Simulation summary

| Compound | Symmetry | Case | Functional | Remark | Result | measured |
|---|---|---|---|---|---|---|
| PtCo3GeSi3 | #6 | (001) plane strained biaxially by -1.2% | GGA-PBE | - | a-axis lattice constant 5.234 Å; unit-cell parameter b 3.217 Å; c-axis length 6.095 Å; density 8.554 g/cm³; avg. NN distance r_NN 2.309 Å; smallest first-neighbour distance of germanium 2.349 Å | - |
| B2CS | #160 | under 1.5 GPa | GGA-PBEsol | - | a-axis lattice constant 2.887 Å; density 3.087 g/cm³; avg. NN distance r_NN 1.682 Å; smallest first-neighbour distance of sulfur 1.890 Å; distance from S to its farthest first-shell neighbor 1.890 Å; volume change -1.114 % | - |
| ZrGeO4 | #119 | (110) plane strained biaxially by +3% | r²SCAN | - | a-axis lattice constant 3.820 Å; c-axis length 10.51 Å; density 4.945 g/cm³; avg. NN distance r_NN 1.948 Å; smallest first-neighbour distance of oxygen 1.914 Å; distance from O to its farthest first-shell neighbor 2.428 Å | - |
| ordered Cd0.5Zn0.5S | #156 | (11-20) plane strained biaxially by -2% | GGA-PBEsol | - | a-axis lattice constant 3.901 Å; c-axis length 6.401 Å; density 4.666 g/cm³; avg. NN distance r_NN 2.354 Å; smallest first-neighbour distance of cadmium 2.470 Å; distance from Cd to its farthest first-shell neighbor 2.491 Å | - |
| ordered SrHf0.5Ti0.5O3 | #123 | (001) plane strained biaxially by +3% | GGA-PBEsol | - | a-axis lattice constant 5.813 Å; c-axis length 3.970 Å; density 6.160 g/cm³; avg. NN distance r_NN 2.166 Å; smallest first-neighbour distance of strontium 2.858 Å; distance from Sr to its farthest first-shell neighbor 2.906 Å | - |
| ordered ZrBr2.5Cl1.5 | #1 | (010) plane strained biaxially by -2.4% | PBE+D3(BJ) | - | a-axis lattice constant 6.216 Å; unit-cell parameter b 6.527 Å; c-axis length 7.576 Å; density 3.854 g/cm³; avg. NN distance r_NN 2.485 Å; smallest first-neighbour distance of chlorine 2.331 Å | - |
| monoclinic NiWO4 | - | - | GGA-PBEsol | - | a-axis lattice constant 4.532 Å; unit-cell parameter b 5.625 Å; c-axis length 4.907 Å; density 8.137 g/cm³; avg. NN distance r_NN 1.885 Å; lattice parameter β (conventional cell) 90.05 deg | a = 4.599, c = 4.907 Å (monoclinic wolframite, diffraction, on the paper's own axes) |
| paraguanajuatite (Bi2Se3) | - | - | PBE+D3(BJ) | - | a-axis lattice constant 4.141 Å; c-axis length 28.38 Å; density 7.742 g/cm³; avg. NN distance r_NN 2.903 Å; smallest first-neighbour distance of selenium 2.863 Å; distance from Se to its farthest first-shell neighbor 3.065 Å | a = 4.14, c = 28.7 Å (tetradymite, 298 K), density = 7.27 g/cm³ (solid at its melting point) |
| K3TaNb2O9 | Cmmm | +0.5% uniaxial strain along [010] | GGA-PBEsol | - | a-axis lattice constant 5.627 Å; unit-cell parameter b 17.00 Å; c-axis length 3.986 Å; density 5.470 g/cm³; avg. NN distance r_NN 2.158 Å; smallest first-neighbour distance of niobium 1.993 Å | - |
| Mg5ZnO6 | #12 | (001) plane strained biaxially by -1.2% | GGA-PBEsol | - | a-axis lattice constant 15.31 Å; unit-cell parameter b 2.951 Å; c-axis length 5.195 Å; density 4.231 g/cm³; avg. NN distance r_NN 2.082 Å; smallest first-neighbour distance of magnesium 2.073 Å | - |
| HfZrSe4 | I-4m2 | +3% uniaxial strain along [001] | GGA-PBEsol | - | a-axis lattice constant 5.262 Å; c-axis length 11.25 Å; density 6.244 g/cm³; avg. NN distance r_NN 2.634 Å; smallest first-neighbour distance of zirconium 2.637 Å; distance from Zr to its farthest first-shell neighbor 2.668 Å | - |
| ordered SnTe1.5S0.5 | #8 | (010) plane strained biaxially by -3% | r²SCAN+D3(BJ) | - | a-axis lattice constant 25.98 Å; unit-cell parameter b 4.101 Å; c-axis length 6.747 Å; density 6.217 g/cm³; avg. NN distance r_NN 2.766 Å; smallest first-neighbour distance of tellurium 2.861 Å | - |
| α-CoSO4 | - | (100) plane strained biaxially by -1.2% | r²SCAN | - | a-axis lattice constant 5.223 Å; unit-cell parameter b 7.765 Å; c-axis length 6.421 Å; density 3.953 g/cm³; avg. NN distance r_NN 1.559 Å; smallest first-neighbour distance of sulfur 1.458 Å | CoSO4 (Cmcm): a = 5.198 Å (298 K, powder X-ray diffraction, on the paper's own axes); unstrained CoSO4 (α, Cmcm): density = 3.86 g/cm³ (298 K, crystallographic) |
| Mn2HfO4 | #91 | - | PBE+U | - | a-axis lattice constant 6.386 Å; c-axis length 8.947 Å | - |
| CsHSO4 | P21/c | -0.5% biaxial strain in the (100) plane | GGA-PBE | - | a-axis lattice constant 8.419 Å; unit-cell parameter b 5.955 Å; c-axis length 11.25 Å; density 3.121 g/cm³; avg. NN distance r_NN 1.585 Å; smallest first-neighbour distance of oxygen 1.030 Å | CsHSO4 (P21/c): a = 7.781, b = 8.147, c = 7.722 Å (single crystal, single-crystal X-ray diffraction, on the paper's own axes); unstrained CsHSO4 (P21/c): density = 3.352 g/cm³ (289 K) |
| kesterite Cu2ZnSnS4 | - | - | GGA-PBEsol | - | a-axis lattice constant 5.382 Å; c-axis length 10.77 Å; density 4.678 g/cm³; avg. NN distance r_NN 2.306 Å; d_min(Sn–any atom) 2.442 Å | a = 5.434, c = 10.838 Å (single crystal, off-stoichiometric, Cu/(Zn+Sn)=0.99, Zn/Sn=0.90), density = 4.56 g/cm³ (kesterite) |
| Mg3SeTe2 | #156 | (0001) plane strained biaxially by +1% | GGA-PBEsol | - | a-axis lattice constant 4.475 Å; c-axis length 10.79 Å; density 3.611 g/cm³; avg. NN distance r_NN 2.685 Å; smallest first-neighbour distance of magnesium 2.571 Å; distance from Mg to its farthest first-shell neighbor 2.788 Å | - |
| Sn | #129 | - | GGA-PBEsol | doubtful: this method may have relaxed the cell to another structure than the given one | a-axis lattice constant 3.970 Å; c-axis length 3.327 Å; density 7.516 g/cm³; avg. NN distance r_NN 3.258 Å; smallest first-neighbour distance of tin 3.258 Å; distance from Sn to its farthest first-shell neighbor 3.269 Å | Sn (white tin, I41/amd): density = 7.3 g/cm³ (293 K) |
| Al3PSb2 | #119 | - | GGA-PBEsol | - | a-axis lattice constant 4.189 Å; c-axis length 17.74 Å; density 3.792 g/cm³; avg. NN distance r_NN 2.536 Å | - |
| CdSnO3 | #155 | (11-20) plane strained biaxially by -0.8% | GGA-PBEsol | - | a-axis lattice constant 5.559 Å; c-axis length 14.30 Å; density 7.206 g/cm³; avg. NN distance r_NN 2.108 Å; smallest first-neighbour distance of tin 2.060 Å; distance from Sn to its farthest first-shell neighbor 2.131 Å | unstrained CdSnO3 (perovskite type, Pnma): density = 7.615 g/cm³ (X-ray cell volume) |
| LiSr2Ge3 | #58 | -1% uniaxial deformation along [010] | GGA-PBEsol | - | a-axis lattice constant 11.03 Å; unit-cell parameter b 11.62 Å; c-axis length 4.569 Å; density 4.538 g/cm³; avg. NN distance r_NN 2.766 Å; smallest first-neighbour distance of lithium 2.767 Å | - |
| C | #166 | - | rVV10 | - | a-axis lattice constant 2.470 Å; c-axis length 20.62 Å; density 2.196 g/cm³; avg. NN distance r_NN 1.426 Å; smallest first-neighbour distance of carbon 1.426 Å; distance from C to its farthest first-shell neighbor 1.426 Å | C (hexagonal (graphite), P63/mmc): density = 2.25 g/cm³ |
| EuLaCo2Ge4 | #71 | - | PBE+U | - | a-axis lattice constant 4.286 Å; unit-cell parameter b 8.878 Å; c-axis length 16.05 Å | - |
| Cd4Se3Te | Cm | - | r²SCAN | - | a-axis lattice constant 14.64 Å; unit-cell parameter b 4.419 Å; c-axis length 7.639 Å; density 5.558 g/cm³; avg. NN distance r_NN 2.676 Å; lattice parameter β (conventional cell) 100.1 deg | - |